Simulation summary

HSE06 hybrid DFT run on Sc3SbSe6 (space group C2/m, monoclinic) finished: heat of formation = -1.48 eV atom⁻¹
HSE06 hybrid DFT run on BeB2 (space group F-43m, cubic) finished: heat of formation = -0.02 eV atom⁻¹ [observed: BeB2 (phase not stated): formation enthalpy -15.5 kcal/mol (298 K)]
HSE06 hybrid DFT run on MoO3 (space group Cmcm, orthorhombic), without spin polarization finished: heat of formation = -1.88 eV atom⁻¹ [observed: MoO3 (Pnma): formation enthalpy -737 kJ/mol]
r2SCAN meta-GGA run on ScTi2N3 (space group Immm, orthorhombic) finished: heat of formation = -2.01 eV atom⁻¹
r2SCAN meta-GGA run on Cu2In3Al (space group P-4m2) finished: heat of formation = -0.07 eV atom⁻¹
r2SCAN meta-GGA run on Co5Be3GeSi (space group R3m, rhombohedral) finished: heat of formation = -0.32 eV atom⁻¹
r2SCAN meta-GGA run on ordered ZnTe0.125Se0.875 (space group F-43m, cubic) finished: heat of formation = -0.80 eV atom⁻¹
r²SCAN+U run on PbCoSiO4 (space group P2_1, monoclinic) finished: heat of formation = -2.11 eV atom⁻¹
r2SCAN meta-GGA run on β-NaFeO2-type MgSiN2 finished: heat of formation = -1.37 eV atom⁻¹
r2SCAN meta-GGA run on SiS2 (space group I-43m, cubic) finished: heat of formation = -0.72 eV atom⁻¹ [observed: SiS2 (Ibam): formation enthalpy -250 kJ/mol, or -0.88 eV/atom (298 K, thermochemical tables)]
r²SCAN+rVV10 run on Nd2Te3 (space group Pnma, orthorhombic) finished: heat of formation = -1.74 eV atom⁻¹ [observed: Nd2Te3 (phase not stated): formation enthalpy -190 kcal/mol, or -1.65 eV/atom (298 K)]
r2SCAN meta-GGA run on CoPdCu2 (space group P-6m2) finished: heat of formation = 0.07 eV atom⁻¹
r2SCAN meta-GGA run on InSn4 (space group P6/mmm, hexagonal) finished: heat of formation = 0.10 eV atom⁻¹
r²SCAN+rVV10 run on BaCuScTeSe2 (space group Cmcm, orthorhombic) finished: heat of formation = -1.58 eV atom⁻¹
r²SCAN+rVV10 run on HgCdZn (space group C2/c, monoclinic) finished: heat of formation = 0.03 eV atom⁻¹
r²SCAN+rVV10 run on AgGa3Sb2Te2 (space group P-4m2, tetragonal) finished: heat of formation = -0.24 eV atom⁻¹
r²SCAN+rVV10 run on La2In2BiSb3 (space group Pm, monoclinic) finished: heat of formation = -0.81 eV atom⁻¹
r²SCAN+rVV10 run on LiYCd2Te4 (space group P3m1, trigonal) finished: heat of formation = -0.96 eV atom⁻¹
HSE06 hybrid DFT run on AgTaO3 (space group R-3, rhombohedral) finished: heat of formation = -2.09 eV atom⁻¹
r²SCANh run on RbHf2TaO7 (space group Pnma, orthorhombic) finished: heat of formation = -3.32 eV atom⁻¹
r²SCAN+rVV10 run on AgZn2AlTe4 (space group I-42m) finished: heat of formation = -0.46 eV atom⁻¹
rev-vdW-DF2 run on Li3ScMo2Rh6 (space group Immm, orthorhombic) finished: heat of formation = -0.33 eV atom⁻¹
r2SCAN meta-GGA run on Nb4O3N (space group Pm-3m, cubic) finished: heat of formation = -1.33 eV atom⁻¹
r2SCAN meta-GGA run on Cs2Pb2O3 (space group I2_13, cubic) finished: heat of formation = -1.39 eV atom⁻¹